Simulation summary

Crystal, Space group, Case, Functional, Remark, Result, lab value
NbPd, P4/mmm, -, r2SCAN-L, -, cell volume per atom 16.3 Å^3/atom, -
CH₃Cl₃Sn, Pnma, -, BEEF-vdW, -, calculated minimum direct band gap 3.991 eV, -
Ru₃Ge, P6₃/mmc, -, PBEsol, -, heat of formation 0.11 eV/atom, -
W₃B₄, Immm, -, HSE06, -, heat of formation -0.25 eV/atom, -
WNb2S6, P-6m2, at 1.5 GPa, PBEsol+DMFT, -, calculated bandgap 0.00 eV, -
Cd₄SSeTe₂, P4̄m2, -, PBEsol, -, heat of formation -0.46 eV/atom, -
Pt2Mo-type VNi₂, -, -, AM05, -, cell volume per atom 10.9 Å^3/atom, volume = 11.57 Å³/atom (diffraction)
Sc₂MnCuSn₄, Amm2, -, r2SCAN, doubtful: it includes the strain energy of another functional's geometry, heat of formation -0.26 eV/atom, -
Rh₄NiAl₅, P4/mmm, -, r2SCAN, -, average DOS within approximately ±0.2 eV of the Fermi level 0.344 states/eV per atom, -
Cd₂Hg₂S₃Se, Pm, -, Stillinger-Weber (force field), -, bulk modulus K 61 GPa, -
NbIr₂Al₅, I4/mmm, -, SCAN+rVV10, -, cell volume per atom 14.6 Å^3/atom, -
WSeBr₂I₂, P1, -, rev-vdW-DF2, -, crystallographic density Dx 5.679 g/cm^3; mean nearest-neighbour (NN) spacing 2.465 angstrom; a-axis lattice constant 6.578 angstrom; b 7.085 angstrom; unit-cell parameter c 10.18 angstrom; average Se-site bond length (2 nearest neighbors) 2.845 angstrom, -
Fe₃Sn₂, R3̄m, uniaxially strained by +1% along [0001], PBEsol, -, "average DOS within approximately ±0.2 eV of the Fermi level 0.548 states/eV per atom; spin polarization around the Fermi energy 11.04 %; maximum spin magnetic moment on a single atom 2.067 μB; energy relative to the unstrained structure 0.697 meV per atom; uniaxial stress (+ tensile, − compressive) 1.702 GPa", "unstrained Fe3Sn2 (rhombohedral, R-3m): ordered moment = 2.02 μB (for Fe, 4.2 K)"
Cs2NaAgF6, Fm-3m, -, optB88-vdW, -, cell volume per atom 17.4 Å^3/atom, -
In₂Ga₂BAs₅, R3m, "(0001) biaxial strain, ε = -1.5%", PBEsol, -, cell volume per atom 22.5 Å^3/atom, -
Al₃BN₂P₂, P3m1, -, PBEsol, -, heat of formation -0.71 eV/atom, -
Co₂NiAg, P2₁/m, -, EAM (force field), -, lowest ω_opt(Γ) (< 0 if imaginary) 53.43 1/cm, -
Cs₃AsS₄, I4̄3m, -, HSE06+BSE, -, binding energy of the lowest zero-momentum exciton 1.557 eV; lowest optically allowed excitonic transition energy 2.619 eV, -
Ti₄NbW₃Cu₄, Fmm2, -, PBEsol, -, average DOS within approximately ±0.4 eV of the Fermi level 0.662 states/eV per atom, -
Co₅PdMn₂, R3m, -, r2SCAN, -, heat of formation 0.07 eV/atom, -
W3MoS8, Imm2, at 4 GPa, MACE-MPA-0+D3(BJ) (machine-learned potential), -, cell volume per atom 16.9 Å^3/atom, -
RhCo₂Ir₉, P4/mmm, -, r2SCAN, -, average DOS within approximately ±0.4 eV of the Fermi level 1.252 states/eV per atom, -
MgCu2SiS4, Pmn21, -, HSE06, -, calculated bandgap 3.10 eV, "band gap = 3.2 eV (powder, UV/Vis/NIR diffuse reflectance)"
Nb₂MoIr₃Co₆, Pmmm, "(001) biaxial strain, ε = -2.4%", PBEsol, -, total magnetic moment per atom 0.00 Bohr magnetons per atom, -